DFT results

Q: What does PBEsol+U give for GdRu3 (No. 221)?
A: The electronic density of states near the Fermi level (within about 0.2 eV) is 1.365 states/eV per atom, the Fermi-surface average of v_F is 3.909 10⁵ m/s, the spin polarization ratio near the Fermi energy is 20.26 % and the maximum site-projected spin moment is 7.003 Bohr magnetons.

Q: What does rev-vdW-DF2 give for Cd2OS (No. 156) (ε_biax = +2.4% in the (0001) plane)?
A: The total energy per atom referenced to zero strain is 6.760 meV per atom and the direction-averaged in-plane stress σ_ip (positive for tension) is 2.043 GPa.

Q: What does DFT (PBEsol) give for BaPtGe (P213)?
A: The formation enthalpy is -0.89 eV atom⁻¹.

Q: What does DFT (PBEsol) give for cubic double perovskite Ba2AgO6I (6 GPa)?
A: The lattice parameter along the a axis is 8.277 Å, the ρ_calc is 7.091 g/cm^3, the mean nearest-neighbour (NN) spacing is 2.141 Å, the minimum first-shell coordination distance d_min of Ba is 2.931 Å, the distance from barium to the furthest atom in its first coordination sphere is 2.931 Å and the relative volume change is -4.920 %.

Q: What does DFT (PBEsol) give for Sc2CH2 (No. 119)?
A: The ρ_calc is 2.063 g/cm^3, the mean nearest-neighbour (NN) spacing is 2.019 Å, the lattice parameter along the a axis is 3.834 Å, the c lattice constant is 11.38 Å and the mean bond length between the Sc site and its 5 nearest neighbours is 2.082 Å.

Task: estimate the PET-MAD-S 1.6 (machine-learned potential) result for GaAl3N4 (No. 9).
Answer: formation enthalpy -1.41 eV atom⁻¹

Task: estimate the HSE06 hybrid DFT result for InGaAl2As3Sb (No. 4) (6 GPa).
Answer: theoretical E_g^dir 1.605 eV

Q: What does DFT-LDA give for TaVCrC (No. 164) (6 GPa)?
A: The relative volume change is -2.222 %.

Task: estimate the r2SCAN meta-GGA result for Cu2SSe (No. 187) (remark: doubtful: it includes the strain energy of another functional's geometry).
Answer: formation enthalpy -0.10 eV atom⁻¹

Q: What does DFT (PBE) give for a two-dimensional (2D) nanosheet of FeCoTe2 (remark: doubtful)?
A: The WF is 3.91 eV.

Q: What does DFT (PBEsol) give for InGa5N6 (No. 8)?
A: The volume is 12.0 Å³/atom.

Task: estimate the r2SCAN meta-GGA result for V3Co3SnGeSi2 (No. 6).
Answer: theoretical E_g^dir 0.253 eV

Task: estimate the PBE+D3(BJ) result for WPI (No. 187).
Answer: electronic density of states near the Fermi level (within about 0.2 eV) 0.554 states/eV per atom

Task: estimate the DFT (PBE) result for Co2HfGe2 (No. 57).
Answer: lattice parameter along the a axis 7.554 Å, b-axis length 7.058 Å and c lattice constant 5.271 Å

Task: estimate the PET-OMat-S (machine-learned potential) result for Ta3GeSn2 (P3m1).
Answer: volume 23.3 Å³/atom

Q: What does PET-OMAD-S (machine-learned potential) give for NaLiAl2Se4 (No. 123) (using the NaLiSc2Se4 cell parameters)?
A: The incompressibility is 42 GPa.

Q: What does mBJ give for MgZnTe2 (No. 8)?
A: The electron effective mass m* is 0.22 m0.

Q: What does WC give for BaNaSi4 (No. 10)?
A: The electronic density of states near the Fermi level (within about 0.2 eV) is 0.350 states/eV per atom.

Q: What does HSE06 hybrid DFT give for a two-dimensional (2D) nanosheet of LiGaSSe (using the InGaSSe cell parameters) (remark: doubtful)?
A: The E_vac − E_CBM is 3.04 eV.

Q: What does PBE+D3(BJ) give for CdHgSSe (No. 156)?
A: The incompressibility is 53 GPa.

Experiment gives TiO2 (anatase, I41/amd) a smallest direct gap of 3.98 eV (experiment quoted from earlier work).
Task: estimate the r2SCAN0 result for TiO2 (No. 154).
Answer: theoretical E_g^dir 6.186 eV

In experiments on PbS (Fm-3m), the band gap is 0.41 eV (bulk).
Q: What does r2SCAN0 give for PbS (No. 194) (starting model isostructural with NiAs)?
A: The theoretical E_g is 1.10 eV.

Task: estimate the MS2 result for antiperovskite Mn3GaC (Pm-3m) (no spin) (remark: doubtful: it includes the strain energy of another functional's geometry).
Answer: E − E_FM (FM-initialized reference) 253.5 meV per Mn atom

Q: What does DFT (PBEsol) give for HfTiN2 (No. 187)?
A: The volume is 10.7 Å³/atom.

Q: What does DFT (PBEsol) give for Fe2PtNi (Pmmm)?
A: The electronic density of states near the Fermi level (within about 0.2 eV) is 0.640 states/eV per atom, the Fermi-surface average of v_F is 4.047 10⁵ m/s, the spin polarization ratio near the Fermi energy is -40.04 % and the maximum site-projected spin moment is 2.670 Bohr magnetons.

Q: What does DFT-LDA give for Pb2ZrSnO6 (No. 160) (ε_biax = +0.8% in the (0001) plane)?
A: The electron effective mass m* is 0.34 m0.

Task: estimate the DFT (PBE) result for Ba2SnTiO6 (P4/mmm) (at 8 GPa).
Answer: electron effective mass m* 0.40 m0

Q: What does DFT-LDA give for Ba2TiNbSe6 (No. 164)?
A: The density of states at the Fermi level is 0.148 states/eV per atom.

Q: What does DFT (PBEsol) give for SrHgBr3 (No. 161)?
A: The lowest q = 0 optical phonon frequency ν_opt (minus sign if imaginary) is -103.3 1/cm.

Experimentally, unstrained CdF2 (Fm-3m) has a static permittivity of 8.33 (300 K, 100 kHz to 10 MHz).
Q: What does DFT (PBEsol) give for fluorite CdF2 ((001) in-plane biaxial strain of -3.6%, no out-of-plane cell relaxation)?
A: The static relative permittivity is 7.0.

Experimentally, HfC (rocksalt, Fm-3m) has a density of 12.3 g/cm³ (298 K).
Task: estimate the DFT (PBE) result for HfC (No. 194).
Answer: ρ_calc 10.64 g/cm^3, mean nearest-neighbour (NN) spacing 2.222 Å, lattice parameter along the a axis 3.849 Å, c lattice constant 4.635 Å and shortest interatomic distance involving Hf 2.222 Å

Q: What does DFT (PBEsol) give for Ti2TaN3 (No. 71)?
A: The volume is 9.7 Å³/atom.